Computed values

Sc9Cd3O2 [P-3m1, No. 164], (01-11) surface plane by r2SCAN meta-GGA -> surface energy 1.33 J/m²
YAgBi2 [P4/nmm, No. 129] by phonons alone in PBEsol, at 300 K, with spin-orbit coupling -> electron-phonon resistivity at 300 K (SOC included) 36.01 uOhm cm, electronic mean free path ℓ at T = 300 K with spin–orbit interaction 9.4 nm
Fe5Al2Si [I4/mmm] by r²SCAN, with independent particles -> k (film, λ = 365 nm) 2.56, film refractive index at 365 nm 2.18
NdGeF [Cmcm, No. 63] by HSE06 hybrid DFT (remark: 4f levels left out) -> calculated band gap 0.00 eV
Cu(BF4)F [C2/c, No. 15] by r2SCAN meta-GGA -> formation enthalpy -2.53 eV per atom
Mn2Ga5 [P4/mbm] by r2SCAN meta-GGA -> atomic volume 14.8 Å³ per atom [experiment: volume 15.19 Å³/atom (293 K, diffraction)]
ordered MgSn0.5Ge0.5P2 [I-4, No. 82] by r²SCAN's bands fitted to HSE06's (with spin-orbit coupling) -> band gap used in the calculation (HSE06 with spin-orbit coupling) 2.26 eV
Ba2YF7 [C2/c, No. 15], (11-1) surface plane by r2SCAN meta-GGA -> surface energy 0.46 J/m²
CsErO2 [P6_3/mmc, No. 194] by an optimally tuned hybrid (PBE-based) (remark: 4f levels left out) -> calculated Eg,dir − Eg,fund (OT hybrid functional) 0.32 eV, SR exact-exchange weight from optimal tuning 25.6 %, spread of the Wannier function used for tuning 1.61 Å²
Pt7Cu5 [C2/m, No. 12], (20-1) surface plane by r²SCAN+rVV10 -> surface energy 2.28 J/m²
TlTeI3 [P1, No. 1] by r²SCAN+rVV10 -> calculated band gap 1.52 eV
Nd2GeO5 [P21/c] by r2SCAN meta-GGA -> atomic volume 14.5 Å³ per atom
TiNb3O6 [R-3, No. 148] by r2SCAN meta-GGA -> lattice thermal conductivity along the most conductive direction at 300 K (BTE, r2SCAN) 13.02 W m-1 K-1
Mg8V5O16 [P-1, No. 2] by r²SCAN+U -> K0 148 GPa
Na3ScBr6 [P-31c, No. 163] by Boltzmann equation in r²SCAN -> relative coherence contribution to the lattice thermal conductivity at 300 K (BTE, r2SCAN) 31.00 %, κph anisotropy ratio (max/min, 300 K, r2SCAN-BTE) 1.25, minimum over directions of the lattice thermal conductivity κl at 300 K from r2SCAN Boltzmann transport 0.46 W m-1 K-1, mean relative phonon linewidth at 300 K (BTE, r2SCAN) 7.50 %, r2SCAN direction-averaged lattice thermal conductivity κL at 300 K 0.50 W m-1 K-1
Li2Mg2Ge5O13 [P-1] by DD-r²SCANH with spin-orbit coupling -> smallest vertical gap relative to the band gap Eg, both from DD-r2SCANH 0.08 eV
Rh3Cu2Sb [P-62m] by r2SCAN meta-GGA -> atomic volume 14.1 Å³ per atom
Nb13In3 [Fm-3, No. 202], (201) surface plane by r2SCAN meta-GGA -> surface energy 2.21 J/m²
Cu2MnTe3 [P2_1/m, No. 11] by r2SCAN meta-GGA -> spectral width of the hyperbolic region 0.00 eV, chroma C* 4, L* value 61, redness (a*) 0.00, b* (yellowness/blueness) -4, plasma energy (minimum over polarisation directions) 1.27 eV
Sc2OsAu [Fm-3m] by r2SCAN meta-GGA -> rms Fermi velocity 6.52 10⁵ m/s, ωp,a 5.90 eV, b-axis plasma energy ħω_p 5.90 eV, unscreened plasma frequency along c 5.90 eV
Zr3TaC4 [R-3m, No. 166] by r2SCAN meta-GGA -> K0 256 GPa
CaBi2Ta2O9 [I4/mmm, No. 139] by r²SCAN+rVV10 -> formation enthalpy -2.62 eV per atom
Au3InBi2 [Cmcm, No. 63], (310) surface plane by r²SCAN+rVV10 -> vacuum work function 4.22 eV
AuCu3-type LuGa3, (221) surface plane by r2SCAN meta-GGA -> vacuum work function 3.95 eV
ordered Zr0.2Ti0.8C [C2/m, No. 12], (31-2) surface plane by r2SCAN meta-GGA -> vacuum work function 4.42 eV
Cu3AsO4 [I-42m, No. 121] by r2SCAN meta-GGA -> ρ 5.69 g/cm3, decomposition energy (negative if stable) 157 meV atom⁻¹, density of states at the Fermi level 0.26 per eV per atom
Hf2CuSi4 [Cmcm, No. 63], (041) surface plane by r2SCAN meta-GGA -> vacuum work function 4.88 eV
ScVO [P4/nmm, No. 129] by r2SCAN meta-GGA -> formation enthalpy -2.15 eV per atom
CaYCu3 [Cmcm] by linear response in r²SCAN -> r2SCAN electron-phonon coupling constant λ including any spin-orbit correction 0.52
Ti2Sn3O10 [Cmm2, No. 35], (100) surface plane by r2SCAN meta-GGA -> surface energy 1.05 J/m²
Mg2GeO4 [Fd-3m, No. 227] by DD-RSH-CAM with spin-orbit coupling -> calculated energy by which the lowest direct gap exceeds the band gap with the DD-RSH-CAM functional 0.00 eV
Bi2In4Se9 [P-3c1, No. 165] by perturbation theory (r²SCAN) -> electronic contribution to the dielectric constant as entered in AMSET 12.0